First-principles data

crystal, symmetry, case, expt., method, V/N [Å³ per atom]
BNbO4, I41/amd, -, volume 8.81 Å³/atom (diffraction), LDA, 8.6
Sn2HgSeTe2, P-3m1, -, -, PET-MAD-S 1.6 (machine-learned potential), 29.4
ordered WSe₀.₅Te₁.₅, "P3m1, #156", "P3m1-type order, 7% pairs of dissimilar atoms", -, rev-vdW-DF2, 24.2
gamma-Nb4N3, I4/mmm, at 4 GPa, -, r2SCAN, 11.7
HfAuTeSe, "R3m, #160", 8 GPa, -, PBEsol, 20.4
ordered Ge₀.₇₅Si₀.₂₅O₂, "C2/m, #12", uniaxial strain ε = -1.6% along [100], -, PBEsol, 8.9
InGaO3, R-3, -, InGaO3 (P63/mmc): volume 11.42 Å³/atom (diffraction), PBEsol, 11.1
B2 W₀.₅Mo₀.₅, -, -, -, LDA, 15.2
Cd₃InAlO₆, "R3m, #160", 10 GPa, -, PBEsol, 13.2
Na₂GeS₃, "Cmc2₁, #36", -, -, PBEsol, 24.8
Gd2AuSn4, P-4m2, +2.4% uniaxial strain along [100], -, SevenNet-l3i5 (machine-learned potential), 27.2
PtNi₃Ge₄, "P4/mmm, #123", 15 GPa, -, PBEsol, 12.3
ordered NbAs₀.₇₅P₀.₂₅, "Cm, #8", -, -, SevenNet-0 (machine-learned potential), 17.6
CoFe, I41/amd, -, CoFe (Pm-3m): volume 11.66 Å³/atom (diffraction), PBEsol, 10.8
L21 MnRh₂Ti, -, -, -, PBEsol, 13.9
Na₄Li₂VO₅, "Cmcm, #63", -, -, PBE+U, 12.3
open-framework Si (Si24), Cmcm, -, Si (Fd-3m): volume 20.02 Å³/atom (diffraction), r2SCAN, 21.6
CuInW₂O₈, "C2/c, #15", under biaxial strain of -0.5% in the (001) plane, unstrained CuInW2O8 (C2/c): volume 11.68 Å³/atom (diffraction), PBEsol, 11.4
ordered Zr₀.₅Ti₀.₅O₂, "Pc, #7", -, -, MACE-MPA-0 (machine-learned potential), 11.4
Hf₅NbC₆, "C2/m, #12", under biaxial strain of -1% in the (001) plane, -, PBE, 12.1
AlBN₂, "P4̄m2, #115", -, -, PET-MAD-S 1.6+D3(BJ) (machine-learned potential), 8.0
ordered WSe₁.₅Te₀.₅, "Imm2, #44", under biaxial strain of -0.5% in the (010) plane, -, PBE+D3(BJ), 20.9
VMoC, "P3m1, #156", under biaxial strain of -0.5% in the (112̄0) plane, -, PBE, 11.7
CaH₂, "P4/nmm, #129", 16 GPa, "CaH2 (Pnma) at ambient pressure: volume 12.25 Å³/atom (150 K, diffraction)", PBE, 9.6